Calculated properties

With DFT (r2SCAN), we obtain for K2Hg3Sn2S8 (Aea2) a cell parameter a of 19.824 Å, a b-axis lattice constant of 10.035 Å and a lattice parameter c of 8.569 Å. Experiment gives it a = 19.563, b = 9.853, c = 8.467 Å (293 K, diffraction, on the paper's own axes).
Calculations on θ-Fe4Al13 (C2/m) with LAK yield a cell parameter a of 15.590 Å, a b-axis lattice constant of 8.071 Å, a lattice parameter c of 12.442 Å and a β angle of 107.88 °. When it is measured, a = 15.495, b = 8.084, c = 12.491 Å (monoclinic, powder XRD, on the paper's own axes).
With PBE0, we obtain for hexagonal tungsten tetraboride (WB4) (P63/mmc) a cell parameter a of 2.941 Å and a lattice parameter c of 10.926 Å.
Calculations on Pd3Pb (Pm-3m) with revPBE+D3 yield a cell parameter a of 4.026 Å. When it is measured, a = 4.022 Å (ordered Cu3Au type).